Calculated properties

Crystal & Space group & System & Theory & Remark & Result & measured \\
\hline
kesterite SnZnAg$_2$Te$_4$ & - & (001) biaxial strain, ε = +1.5% & HSEsol & - & calculated smallest valence-to-conduction band gap at the same k-point 0.833 eV; strain energy per atom 2.061 meV atom⁻¹; mean biaxial stress (tension positive) 0.699 GPa & - \\
ZnLaMg$_4$ & No. 123 & - & MACE-MPA-0 (machine-learned potential) & without LO-TO splitting & highest phonon wavenumber at q = 0 (without LO–TO splitting) 222 cm-1 & - \\
GaRbGeBr$_2$Cl$_4$ & No. 5 & - & SCAN+rVV10 & - & average volume per atom 31 A^3/atom & - \\
Sr3ZnN & Pm-3m & - & HSE03 & - & calculated band gap 0.0 eV & - \\
WLuN$_3$ & No. 11 & - & MS0 & - & average electron effective mass 0.43 m_0 & - \\
InAs & No. 36 & - & r²SCAN & - & average volume per atom 28 A^3/atom & InAs (F-43m): volume = 27.79 Å³/atom (diffraction) \\
GaIr$_2$Ca$_2$Si & No. 99 & - & r²SCAN & - & average volume per atom 20 A^3/atom & - \\
zircon-type VScO$_4$ & - & - & HSE & - & average volume per atom 12 A^3/atom & volume = 11.72 Å³/atom (diffraction) \\
GaNi$_2$Pt & No. 119 & - & HSE & doubtful & lowest zone-center optical phonon frequency (negative if imaginary) -112.7 cm-1 & - \\
BaO & No. 186 & - & r2SCAN+D3(BJ)-ATM & without LO-TO splitting & highest phonon wavenumber at q = 0 (without LO–TO splitting) 376 cm-1 & BaO (Fm-3m): highest zone-centre phonon = 146 cm⁻¹ (infrared TO mode) \\
Li3NbO4 & I-42m & - & GAM & - & average electron effective mass 2.69 m_0 & - \\
Nb$_4$CN & No. 12 & - & HSE & - & calculated band gap 0.0 eV & - \\
AgLaCaS$_3$ & No. 11 & - & PET-OMat-S (machine-learned potential) & - & lowest zone-center optical phonon frequency (negative if imaginary) 52.01 cm-1; lattice thermal conductivity at room temperature, averaged over x, y and z 1.311 W/(m K); orientation-averaged phonon thermal conductivity at room temperature for isotopically pure material 1.314 W/(m K) & - \\
Sr2CuInO3S & P4/nmm & +1.6% biaxial strain in the (001) plane & GGA-PBEsol & without LO-TO splitting & highest phonon wavenumber at q = 0 (without LO–TO splitting) 606 cm-1 & - \\
PbClI & No. 156 & with the lattice vectors of CaClI & rVV10 & - & lowest zone-center optical phonon frequency (negative if imaginary) 73.06 cm-1 & - \\
NbY$_6$O$_{12}$ & No. 148 & - & r²SCAN & - & density of states within about 0.4 eV of the Fermi energy 0.567 states/eV per atom & - \\
Ru2GaAl & Fm-3m & - & r²SCAN & - & average volume per atom 13 A^3/atom & - \\
wurtzite BeS & - & (11$\bar{2}$0) biaxial strain, ε = +0.75% & PBEsol on HSE06 bands with spin–orbit coupling & - & directionally averaged hole mobility at room temperature 177.0 cm²/Vs; mean in-plane hole mobility at room temperature (plane of strain) 109.6 cm²/Vs; hole drift mobility perpendicular to the plane of strain (T = 300 K) 311.9 cm²/Vs & - \\
ReK$_2$RbO$_4$ & No. 82 & (001) biaxial strain, ε = +0.8% & LC-ωPBE & - & lowest zone-center optical phonon frequency (negative if imaginary) 76.24 cm-1 & - \\
Cu3AsSe4 & P-43m & - & GGA-PBEsol & - & average volume per atom 21 A^3/atom & - \\
Ni$_2$MnGd$_2$ & No. 71 & - & GGA-PBEsol & - & K$_0$ 90 GPa & - \\
AuKRbAs & No. 11 & - & WC & doubtful: it includes the strain energy of another functional's geometry & ΔE$_f$ -0.5 eV per atom & - \\
AlAgS$_2$ & No. 84 & - & HSE & without LO-TO splitting & highest phonon wavenumber at q = 0 (without LO–TO splitting) 521 cm-1 & - \\
In$_5$N$_2$PAs$_2$ & No. 160 & - & PET-OMAD-S (machine-learned potential) & - & single-crystal elastic constant C44 25.16 GPa; Poisson's ratio (Voigt–Reuss–Hill average) 0.328; empirically predicted hardness H$_V$ 4.234 GPa; aggregate compressional wave velocity V$_P$ 4.321 km/s; S-wave velocity of the polycrystalline material 2.184 km/s; θ$_D$ from elastic constants 259.7 K & - \\
LiC$_2$S$_2$ & No. 12 & - & PET-MAD-S 1.6 (machine-learned potential) & - & ΔE$_f$ -0.2 eV per atom & - \\
ordered Ag$_2$TiSe$_{0.5}$S$_{0.5}$Te$_2$ & No. 8 & - & BEEF-vdW & - & harmonic mean of the directional hole effective masses 0.517 m_0 & - \\
AlKSbH & No. 160 & - & GGA-PBEsol & - & average electron effective mass 0.36 m_0 & - \\
MgRb$_2$Cl$_2$Br$_2$ & No. 139 & - & LDA & - & average volume per atom 29 A^3/atom & - \\
As$_4$S$_3$O & No. 1 & +3% biaxial strain parallel to (001), zero out-of-plane strain & r2SCAN+D3(BJ) & without LO-TO splitting & highest phonon wavenumber at q = 0 (without LO–TO splitting) 508 cm-1 & - \\
Pb2Cd2SSe3 & R3m & on the lattice of Sn2Cd2SSe3 & HSE & - & calculated smallest valence-to-conduction band gap at the same k-point 1.142 eV & - \\
ordered InAs$_{0.25}$P$_{0.75}$ & No. 221 & - & r²SCAN & - & density of states within about 0.2 eV of the Fermi energy 0.572 states/eV per atom & - \\
Zn$_3$Ni$_2$Co & No. 123 & - & GGA-PBEsol & - & density of states within about 0.2 eV of the Fermi energy 0.496 states/eV per atom; VRH shear modulus G 55.94 GPa; Hill-averaged Young's modulus 151.9 GPa; single-crystal elastic constant C11 195.5 GPa; single-crystal elastic constant C12 181.5 GPa; single-crystal elastic constant C13 156.7 GPa & - \\